{"compound": "SrTl2", "space_group": "#194", "method": "DFT (PBE)", "electronic density of states near the Fermi level (within about 0.2 eV) [states/eV per atom]": 0.270}
{"compound": "FeB (iron monoboride)", "space_group": "#62", "method": "DFT (PBE)", "electronic density of states near the Fermi level (within about 0.2 eV) [states/eV per atom]": 0.750, "spin polarization near the Fermi level [%]": -66.03, "largest on-site spin moment [μB]": 1.276, "experiment": "ordered moment = 1.1 μB (for Fe, 4 K, magnetisation)"}
{"compound": "Nb (niobium metal)", "method": "r2SCAN meta-GGA", "electronic density of states near the Fermi level (within about 0.2 eV) [states/eV per atom]": 1.469, "avg. Fermi velocity vF [10⁵ m/s]": 5.743, "ħω_p (directional average) [eV]": 9.177, "direction-averaged ρλ [10⁻¹⁶ Ω m²]": 3.999, "experiment": "plasma energy = 7.91 eV (from infrared Drude fit, optical), product of resistivity and mean free path = 3.7 10⁻¹⁶ Ω m² (the empirical constant of Goodman and Kuhn)"}
{"compound": "L10 CoPt", "space_group": "P4/mmm", "method": "DFT (PBEsol)", "electronic density of states near the Fermi level (within about 0.2 eV) [states/eV per atom]": 1.106, "avg. Fermi velocity vF [10⁵ m/s]": 3.952, "spin polarization near the Fermi level [%]": -61.50, "arithmetic mean of the Voigt and Reuss shear moduli [GPa]": 125.8, "E_Hill [GPa]": 323.7, "elastic stiffness constant C11 [GPa]": 486.0, "experiment": "CoPt (phase not stated): Young's modulus = 196.13 GPa (tempered after quenching, partly ordered)"}
{"compound": "MgCuPBr", "space_group": "#123", "method": "SCAN", "electronic density of states near the Fermi level (within about 0.2 eV) [states/eV per atom]": 0.615, "avg. Fermi velocity vF [10⁵ m/s]": 4.183}
{"compound": "ZrMoCN", "space_group": "#156", "system": "+2.25% shear strain between [11-20] and [1-100]", "method": "vdW-DF-cx", "electronic density of states near the Fermi level (within about 0.2 eV) [states/eV per atom]": 0.701, "avg. Fermi velocity vF [10⁵ m/s]": 3.192, "strain energy Es [meV atom⁻¹]": 2.744, "tangential stress [GPa]": 3.362}
{"compound": "Cu5NiSn2", "space_group": "#6", "system": "-0.8% uniaxial strain along [001]", "method": "DFT (PBE)", "electronic density of states near the Fermi level (within about 0.2 eV) [states/eV per atom]": 0.334}
{"compound": "Ba2PTaO6", "space_group": "P4/mmm", "method": "MS2", "electronic density of states near the Fermi level (within about 0.2 eV) [states/eV per atom]": 0.047}